First-principles data

Measurements on GeS (Pnma) find a smallest direct gap of 1.6 eV (single crystal, room-temperature absorption).
Q: What does BEEF-vdW give for orthorhombic GeS?
A: The computed smallest direct gap is 1.447 eV.

Task: estimate the SCAN+rVV10 result for CsRbSn$_{2}$O$_{3}$ (R$\bar{3}$m) (biaxially strained by -2.4% in the (10$\bar{1}$0) plane).
Answer: computed smallest direct gap 1.132 eV

Task: estimate the DD-r²SCANH result for SrH$_{2}$PbO$_{2}$BrCl (Cm).
Answer: computed smallest direct gap 5.669 eV

Task: estimate the r²SCAN+rVV10 result for TiHf$_{2}$S$_{2}$Se$_{4}$ (C2).
Answer: computed smallest direct gap 0.978 eV

Task: estimate the DD-RSH-CAM result for HgRh$_{2}$O$_{4}$ (Fd$\bar{3}$m).
Answer: computed smallest direct gap 2.889 eV

Q: What does r²SCAN give for Hf$_{2}$N$_{2}$Te (Immm)?
A: The computed smallest direct gap is 1.193 eV.

Task: estimate the PBE0 result for Pb$_{2}$Bi$_{2}$STe$_{4}$ (R3m).
Answer: computed smallest direct gap 1.065 eV

Task: estimate the r²SCAN+D3(BJ) result for Bi$_{2}$ScAlO$_{6}$ (R3) (+1.5% (0001) biaxial strain, out-of-plane dimension fixed).
Answer: computed smallest direct gap 3.518 eV

Q: What does GGA-PBEsol give for ordered Rb$_{0.75}$K$_{0.25}$I (Cmmm)?
A: The computed smallest direct gap is 3.799 eV.

Task: estimate the HSE result for CsTlO$_{2}$ (R$\bar{3}$m) (biaxially strained by -1.5% in the (0001) plane).
Answer: computed smallest direct gap 2.406 eV

Measurements on unstrained ZnGeP2 (chalcopyrite, I-42d) find a smallest direct gap of 2.37 eV (298 K).
Task: estimate the HSE result for chalcopyrite ZnGeP$_{2}$ (I$\bar{4}$2d) (+3.6% (001) biaxial strain, out-of-plane dimension fixed).
Answer: computed smallest direct gap 1.789 eV

Task: estimate the GW (G0W0 from PBE) result for ordered Sc$_{0.5}$Al$_{0.5}$N (R3m) (under 16 GPa).
Answer: computed smallest direct gap 4.393 eV

Task: estimate the optB88-vdW result for Ba$_{2}$Ag$_{2}$S$_{2}$Se (C2/m) (biaxially strained by -1.5% in the (001) plane).
Answer: computed smallest direct gap 1.012 eV

Experiment gives unstrained Sb2S3 (Pnma) a smallest direct gap of 1.72 eV (single crystal, optical absorption).
Q: What does HSE06+D3(BJ) give for orthorhombic Sb$_{2}$S$_{3}$ (biaxially strained by +3% in the (001) plane)?
A: The computed smallest direct gap is 1.762 eV.

Task: estimate the r²SCAN result for α-GeTe (R3m) (+0.5% biaxial strain in the (0001) plane).
Answer: computed smallest direct gap 0.851 eV

Experimentally, TiO2 (P42/mnm) has a smallest direct gap of 3.2 eV (rutile).
Q: What does vdW-DF-cx give for rutile TiO2 (P42/mnm)?
A: The computed smallest direct gap is 1.811 eV.